Simulation summary

GeHf₂O₈Si [I4̄] | SevenNet-0 (machine-learned potential) | elastic constant C44 75.41 GPa | Poisson's ratio (Hill average) 0.323 | longitudinal speed of sound in a polycrystal 6.613 km/s | transverse speed of sound in a polycrystal 3.385 km/s | elastic Debye temperature 520.7 K
aluminum orthoniobate (AlNbO₄) [I4̄m2] | PBEsol | formation energy -2.87 eV/atom
AlBi₂HfTl [P4̄m2] | r2SCAN+rVV10 | density of states within about 0.2 eV of the Fermi level 0.626 states/eV per atom
CaMgO₂ [R3̄m], +2% biaxial strain in the (11-20) plane, other dimensions held | rigid-ion Morse (force field) | energy relative to the unstrained cell 8.686 meV/atom | mean in-plane stress, positive in tension 5.722 GPa
AsIn₄PSb₂ [Aem2] | LDA | density 5.657 g/cm³ | mean distance to the nearest neighbour 2.612 Å | lattice constant a 8.785 Å | lattice constant b 8.762 Å | lattice constant c 12.34 Å
Ba2ZrTiS6 [P-3m1] | PET-OMat-S (machine-learned potential) | lowest optical phonon at the zone centre (negative if imaginary) -145.3 cm⁻¹
WC [P63mc], on the lattice of WN | PBEsol | mean Fermi velocity 3.892 10⁵ m/s
MoReS₄ [P6̄m2] | PET-OMat-S (machine-learned potential) (remark: doubtful: it includes the strain energy of another functional's geometry) | formation energy -0.58 eV/atom
AsBrCaSr [Pmm2], on the lattice of SrCaAsI | r2SCAN | computed band gap 0.99 eV
AlInO₃ [Cm], -1% biaxial strain in the (010) plane | PBE | longest distance from O to its first shell of neighbours 2.156 Å | strain normal to the (010) plane 0.517 %
GaGeLi [P6₃mc], +1% biaxial strain in the (0001) plane | PBEsol | strain normal to the (0001) plane -0.354 %
Cs3LuBr6 [Fm-3m], at 1 GPa | r2SCAN | electron effective mass 0.38 m_e
HfZr3O8 [Amm2], -1% biaxial strain in the (001) plane | r2SCAN | computed smallest direct gap 4.845 eV
Al₄CoNi₂Pt [P4/mmm], on the lattice of Ru2CoPtAl4 | WC | density of states within about 0.2 eV of the Fermi level 0.463 states/eV per atom | spin polarisation near the Fermi level 4.78 % | largest spin moment on one atom 0.443 μB
CoNbYZn [Amm2] | PBE | density 6.972 g/cm³ | mean distance to the nearest neighbour 2.615 Å | lattice constant a 3.929 Å | lattice constant b 3.390 Å | lattice constant c 10.95 Å | mean distance from the Co site to its 5 nearest neighbours 2.602 Å
CHfNNb [P3m1] | PET-MAD-S 1.6 (machine-learned potential) | bulk modulus 272 GPa
LuBi2O4Cl [P4/mmm] | r2SCAN | volume 16.5 Å³/atom [experiment: volume 16.18 Å³/atom (diffraction)]
CaHfO₆PbSr [F4̄3m] | r2SCAN (remark: doubtful) | hole mass (harmonic mean over directions) 1.266 m_e
Cu₃S₂Se₂V [Cmm2], +1.2% biaxial strain in the (010) plane | PET-OMAD-S+D3(BJ) (machine-learned potential) | volume 18.9 Å³/atom
Co₂PdPt [Pmmm], spins ferromagnetic | LDA | magnetic moment 1.10 μB/atom
La2ScGaO6 [P21/c] | r2SCANh | computed smallest direct gap 6.029 eV
Hf₄Si₅Ti₄ [Cmmm] | WC | density of states within about 0.4 eV of the Fermi level 0.844 states/eV per atom
KLuO₆Ti₂ [Amm2] | PBE | lowest optical phonon at the zone centre (negative if imaginary) -75.87 cm⁻¹
η-AuSn4 [Ccce], -0.75% biaxial strain in the (010) plane | SCAN | volume 25.1 Å³/atom [experiment: unstrained AuSn4 (Aea2): volume 24.84 Å³/atom (diffraction)]